{"formula": "(1 0 0)-oriented Co₃Fe₅ surface", "sg": "I4/mmm", "case": "thickness t = 4.0 Å", "xc": "PBEsol", "net magnetic moment μ [Bohr magnetons per atom]": 2.34}
{"formula": "Sn₂RbBr₅", "sg": "I4/mcm", "lab value": "band gap = 3.08 eV (powder, diffuse reflectance)", "xc": "PBEsol", "calculated band gap [eV]": 2.23}
{"formula": "Cu₂PS₄", "sg": "I4̄2m", "xc": "HSE06", "calculated band gap [eV]": 0.00}
{"formula": "Mn₂V₆Ti", "sg": "C2/m", "xc": "LDA", "density of electronic states g(E) within roughly 0.2 eV on either side of the Fermi level [states/eV per atom]": 1.014}